{"formula": "PbMgSe2", "sg": "P3m1, trigonal", "xc": "vdW-DF2", "computed bandgap [eV]": 1.02}
{"formula": "CuNi", "sg": "P-6m2, hexagonal", "xc": "PET-OMat-S (machine-learned potential)", "volume per atom [Å³ per atom]": 11.2}
{"formula": "cubic Laves phase Fe2Lu", "case": "FM ordering", "xc": "SCAN", "computed bandgap [eV]": 0.00}
{"formula": "AlHfCSi", "sg": "R3m, rhombohedral", "xc": "PET-OMat-S (machine-learned potential)", "volume per atom [Å³ per atom]": 14.5}
{"formula": "Pb2SbBr", "sg": "P4/mmm, tetragonal", "xc": "PBE", "lowest zone-center optical phonon frequency (negative if imaginary) [1/cm]": 18.58}
{"formula": "LaYAlGaO6", "sg": "R3", "case": "-3% biaxial strain in the (0001) plane", "xc": "PBE", "average electron effective mass [m_e]": 3.01}
{"formula": "VTaTi2S8", "sg": "Cmm2, orthorhombic", "case": "biaxial ε∥ = +1.5%, (100) plane", "xc": "HSE06", "maximum atom-resolved spin moment [μB]": 1.697}
{"formula": "In2AlGaN4", "sg": "Cm", "case": "-0.5% biaxial strain in the (100) plane", "xc": "PET-OMat-S (machine-learned potential)", "volume per atom [Å³ per atom]": 13.4}
{"formula": "La3HgN", "sg": "Pm-3m", "case": "at 1 GPa", "xc": "PET-MAD-S 1.6 (machine-learned potential)", "lowest zone-center optical phonon frequency (negative if imaginary) [1/cm]": 31.24}
{"formula": "AlB3N2As2", "sg": "P3m1, trigonal", "xc": "r²SCAN+rVV10", "density of states within about 0.2 eV of the Fermi energy [states/eV per atom]": 0.206}
{"formula": "CdCu3S2Se2", "sg": "P3m1", "xc": "PET-OMAD-S (machine-learned potential)", "volume per atom [Å³ per atom]": 20.1}
{"formula": "TaS2 (tantalum disulfide)", "case": "two-dimensional (2D) nanosheet", "xc": "PBEsol+SOC", "E_vac − EF [eV]": 5.93}
{"formula": "Mo4S7Se", "sg": "P3m1", "xc": "MACE-MPA-0+D3(BJ) (machine-learned potential)", "lowest zone-center optical phonon frequency (negative if imaginary) [1/cm]": 15.33}
{"formula": "AsPSeTe2", "sg": "R3m, rhombohedral", "xc": "LDA", "formation energy from the elements [eV atom⁻¹]": 0.00}
{"formula": "TiSiC2", "sg": "P63mc", "case": "-1% biaxial strain in the (0001) plane", "xc": "PET-OMAD-S (machine-learned potential)", "lowest zone-center optical phonon frequency (negative if imaginary) [1/cm]": 100.5}
{"formula": "NbTiSi2", "sg": "R-3m, rhombohedral", "xc": "PBEsol", "remark": "without LO-TO splitting", "top zone-centre optical mode [1/cm]": 404}
{"formula": "WO2Br2 (tungsten dioxydibromide)", "sg": "Pmma, orthorhombic", "case": "+0.5% uniaxial strain parallel to [100]", "xc": "rev-vdW-DF2", "maximum first-shell O–neighbour separation r_max [Å]": 1.906, "average strain perpendicular to the loading direction [%]": -0.100}
{"formula": "InAlPSb", "sg": "R3m", "case": "+2.4% biaxial strain in the (0001) plane", "xc": "PBEsol", "lattice parameter a [Å]": 4.315, "unit cell dimension c [Å]": 20.80, "density [g/cm^3]": 4.376, "average distance from each atom to its closest neighbor [Å]": 2.580, "shortest In nearest-neighbour distance [Å]": 2.552, "maximum first-shell In–neighbour separation r_max [Å]": 2.739}
{"formula": "Sn3SSe2", "sg": "P-3m1, trigonal", "case": "under 4.5 GPa pressure", "xc": "PBEsol", "remark": "without LO-TO splitting", "top zone-centre optical mode [1/cm]": 218}
{"formula": "Ni4B3", "sg": "Pnma", "case": "+1.6% biaxial strain in the (010) plane, other dimensions held", "xc": "PBEsol", "average distance from each atom to its closest neighbor [Å]": 2.002, "shortest B nearest-neighbour distance [Å]": 1.791, "maximum first-shell B–neighbour separation r_max [Å]": 2.429}
{"formula": "NbTa3O10", "sg": "Pmm2, orthorhombic", "xc": "PBEsol", "average electron effective mass [m_e]": 0.55}
{"formula": "Al6PAs2Sb3", "sg": "P3m1", "case": "+2.25% biaxial strain in the (0001) plane", "xc": "LDA", "remark": "without LO-TO splitting", "top zone-centre optical mode [1/cm]": 422}
{"formula": "CuSe (copper(II) selenide)", "sg": "P4/nmm, tetragonal", "case": "biaxial ε∥ = +2.4%, (001) plane", "measured": "unstrained CuSe (hexagonal CuSe, P63/mmc): highest zone-centre phonon 262 cm⁻¹ (powder, micro-Raman spectroscopy)", "xc": "LDA", "remark": "without LO-TO splitting", "top zone-centre optical mode [1/cm]": 241}
{"formula": "ZnSn2S2Se", "sg": "Cm, monoclinic", "xc": "LDA", "formation energy from the elements [eV atom⁻¹]": -0.54}